Calculated properties

| Crystal | Symmetry | System | Theory | Remark | Result | observed |
|---|---|---|---|---|---|---|
| SmSeF | R-3m | - | r2SCAN | - | largest single-site spin moment (m_max) 4.993 Bohr magnetons | - |
| Al5 Nb1 Ti6 | P2/m | at 4 GPa | PBEsol | - | atomic volume 15.5 Å3/atom | - |
| CuGa4AlTe8 | P-42m | +3% uniaxial strain along [001] | PET-OMat-S (machine-learned potential) | - | atomic volume 31.7 Å3/atom | - |
| Cu1 Ni4 Pt3 | I4/mmm | at 15 GPa | PBEsol+SOC | doubtful | average DOS within approximately ±0.2 eV of the Fermi level 1.598 states/eV per atom; largest single-site spin moment (m_max) 0.161 Bohr magnetons; largest orbital moment magnitude on any atom 0.028 Bohr magnetons | - |
| In12C2P3N | P1 | -1.2% biaxial strain in the (001) plane | r2SCAN | - | longest N bond length in the first coordination shell 2.574 angstrom; ε⊥ (normal to the (001) plane) 1.352 % | - |
| Pb2 S1 Se3 Zn2 | P3m1 | - | r2SCAN | - | calculated Eg 0.97 eV | - |
| Al1 Au6 Ga1 Sr4 | Fmm2 | - | PBEsol | - | formation enthalpy -0.66 eV/atom | - |
| C2 N2 Ta1 Ti3 | R-3m | - | PET-OMAD-S (machine-learned potential) | - | formation enthalpy -1.42 eV/atom | - |
| wurtzite-stannite Ag2HgGeS4 | - | - | HSE06 | - | volumetric mass density 5.489 g/cm³; average nearest-neighbor distance 2.344 angstrom; unit-cell edge length a 7.839 angstrom; b lattice parameter 7.136 angstrom; unit cell dimension c 6.675 angstrom; mean bond length between the Ag site and its 4 nearest neighbours 2.567 angstrom | a = 8.025, b = 6.868, c = 6.596 Å (on the paper's own axes); Ag2HgGeS4 (orthorhombic): density 5.629 g/cm³ (X-ray density) |
| Ag2 Hg1 Se3 Si1 Te1 | Cm | +1.5% biaxial strain in the (010) plane | r2SCAN | - | elastic strain energy 2.695 meV per atom; mean in-plane stress (negative in compression) 1.077 GPa | - |
| Ti4IrZn3 | Pmmm | - | r2SCAN | doubtful: it relaxed to a cell whose proportions differ from the given one's by over 8%; without LO-TO splitting | highest-frequency Γ mode without LO–TO splitting 314 cm-1 | - |
| Co4 Ga3 W1 | P4/mmm | - | r2SCAN | - | average DOS within approximately ±0.2 eV of the Fermi level 0.567 states/eV per atom; Hill shear modulus 103.1 GPa; VRH Young's modulus 268.8 GPa; single-crystal elastic constant C11 370.0 GPa; single-crystal elastic constant C12 137.3 GPa; single-crystal elastic constant C13 196.3 GPa | - |
| Ba3 O9 Sc4 | R-3 | - | PBEsol | - | volumetric mass density 5.388 g/cm³; average nearest-neighbor distance 2.185 angstrom; unit-cell edge length a 5.757 angstrom; unit cell dimension c 23.70 angstrom; Ba-site bond distance averaged over the first neighbor shell 2.740 angstrom | - |
| ScInS2 | P63/mmc | -0.5% biaxial strain in the (10-10) plane | HSE06 | - | atomic volume 22.4 Å3/atom | - |
| Mo1 O8 Tl2 W1 | Immm | - | PBEsol | - | average DOS within approximately ±0.4 eV of the Fermi level 0.299 states/eV per atom | - |
| Cd1 Mg1 Rh8 Si2 Zn4 | I4/mmm | - | SevenNet-l3i5 (machine-learned potential) | - | single-crystal elastic constant C44 76.44 GPa; VRH Poisson's ratio 0.355; speed of sound (longitudinal, polycrystalline) 5.067 km/s; transverse acoustic velocity vT in polycrystalline form 2.402 km/s; θD from elastic constants 333.1 K | - |
| F6 Li1 Ni1 Rb2 | Fm-3m | no spin | PBEsol | - | ΔE relative to the ferromagnetic (FM) start 217.6 meV per Ni atom | - |
| Ca1 Ge1 Te2 | Fd-3m | - | LDA | doubtful: it includes the strain energy of another functional's geometry | energy per atom referenced to the R-3m atomic arrangement 2.103 meV per atom | - |
| Bi1 In1 Se2 | R3m | +1.5% uniaxial strain along [1-100] | DSH | doubtful: the k-points may have missed a band edge, or a crossing of bands | calculated Eg 0.59 eV | - |
| Be1 Se1 Te2 Zn2 | Imm2 | - | revPBE0 | - | calculated smallest valence-to-conduction band gap at the same k-point 3.221 eV | - |
| KVCl6 | F-43m | -1% uniaxial strain along [111] | HSE06 | - | atomic volume 30.1 Å3/atom | - |
| monoclinic BaBiO3 | C2/m | +1.5% uniaxial strain along [001] | MACE-MPA-0 (machine-learned potential) | - | elastic strain energy 1.584 meV per atom; longitudinal stress in uniaxial tension (+) or compression (−) 1.980 GPa | - |
| Mg2 Sr1 Te3 | P-3m1 | - | HSE06+BSE | - | median optical transition energy 4.257 eV | - |
| Br2 Cl4 Cs2 S1 | I4/mmm | - | LDA | - | B0 28 GPa | - |
| Mn2 Pb2 Yb1 | I4/mmm | - | PBEsol | not the ground state; 4f moments left out | magnetic moment per atom 1.03 μ_B/atom | - |
| Ge1 Sc2 Si1 Zn2 | P-6m2 | - | PBEsol | - | formation enthalpy -0.58 eV/atom | - |
| Al1 As1 In1 P1 | Pmm2 | -1.5% uniaxial strain along [001] | HSE06@PBE | - | calculated smallest valence-to-conduction band gap at the same k-point 1.881 eV | - |
| CuGeBi2 | I-42d | - | MACE-MPA-0 (machine-learned potential) | - | Hill shear modulus 4.75 GPa; VRH Young's modulus 13.75 GPa; single-crystal elastic constant C11 48.98 GPa; single-crystal elastic constant C12 45.36 GPa; single-crystal elastic constant C13 39.60 GPa; single-crystal elastic constant C33 47.80 GPa | - |
| Hg2 Li1 S4 Tl1 | I-42m | - | PBEsol | - | single-crystal elastic constant C13 40.28 GPa; single-crystal elastic constant C33 57.90 GPa; single-crystal elastic constant C44 22.12 GPa; VRH Poisson's ratio 0.358; speed of sound (longitudinal, polycrystalline) 3.187 km/s; transverse acoustic velocity vT in polycrystalline form 1.498 km/s | - |
| Ag3 Al4 Co6 Rh3 | Cm | - | PBEsol | - | magnetic moment per atom 0.59 μ_B/atom | - |
| Cr1 N6 Nb1 W4 | P-6m2 | spins ferromagnetic | PBEsol | - | magnetic moment per atom 0.04 μ_B/atom | - |
| Ba1 N3 Os1 | Pmc2_1 | - | vdW-DF-C09 | - | average DOS within approximately ±0.2 eV of the Fermi level 0.203 states/eV per atom | - |